{"compound": "Co₃AlFe₂ intermetallic", "space_group": "P3̄m1, no. 164", "method": "DFT (PBE)", "volume [Å³/atom]": 11.6}
{"compound": "Cu₂O (dicopper oxide)", "space_group": "Pn3̄m, no. 224", "measured": "volume = 12.96 Å³/atom (diffraction)", "method": "MACE-MPA-0 (machine-learned potential)", "volume [Å³/atom]": 13.2}
{"compound": "GeN₄Si₂", "space_group": "P2₁/m, no. 11", "method": "MACE-MPA-0+D3(BJ) (machine-learned potential)", "volume [Å³/atom]": 11.1}
{"compound": "Fe₂Co₂Ni intermetallic", "space_group": "Imm2, no. 44", "method": "EAM (force field)", "volume [Å³/atom]": 11.3}
{"compound": "SnPb₃Ge₄ (tin lead germanide)", "space_group": "Amm2, no. 38", "method": "DFT (r2SCAN)", "volume [Å³/atom]": 31.1}
{"compound": "9R-ZnS", "space_group": "R3m", "measured": "ZnS (10-layer polytype, P63mc): volume = 19.76 Å³/atom (diffraction)", "method": "Stillinger-Weber (force field)", "volume [Å³/atom]": 19.7}
{"compound": "TiNb₂TaO₈ (titanium niobium tantalum oxide)", "space_group": "Pm, no. 6", "method": "MACE-MPA-0 (machine-learned potential)", "volume [Å³/atom]": 11.9}
{"compound": "OPaS", "space_group": "F4̄3m, no. 216", "method": "DFT (PBEsol)", "volume [Å³/atom]": 17.7}
{"compound": "Ge₂Hf₃Rh₃Si", "space_group": "P6̄, no. 174", "method": "DFT (r2SCAN)", "volume [Å³/atom]": 16.2}
{"compound": "ordered Cd₀.₅Zn₀.₅S", "space_group": "P3m1, no. 156", "method": "DFT (PBEsol)", "volume [Å³/atom]": 21.9}
{"compound": "MnCoBiSb₃ (manganese cobalt bismuth antimonide)", "space_group": "Pm, no. 6", "method": "SevenNet-l3i5 (machine-learned potential)", "volume [Å³/atom]": 22.5}
{"compound": "HfB2", "space_group": "Cmmm", "measured": "HfB2 (P6/mmm): volume = 9.90 Å³/atom (diffraction)", "method": "PET-MAD-S 1.6 (machine-learned potential)", "volume [Å³/atom]": 9.8}
{"compound": "MgCd₂Te₃ (magnesium cadmium telluride)", "space_group": "Imm2, no. 44", "method": "PET-OMAD-S (machine-learned potential)", "volume [Å³/atom]": 33.9}
{"compound": "orthorhombic antimony(III) selenide", "space_group": "Pnma, no. 62", "measured": "volume = 27.09 Å³/atom (diffraction)", "method": "rev-vdW-DF2", "volume [Å³/atom]": 27.4}
{"compound": "In₂GaN₃ (indium gallium nitride)", "space_group": "Cmc2₁, no. 36", "method": "r²SCAN+rVV10", "volume [Å³/atom]": 14.0}
{"compound": "As₂In₄PSb", "space_group": "P4̄2m, no. 111", "method": "DFT (PBE)", "volume [Å³/atom]": 30.2}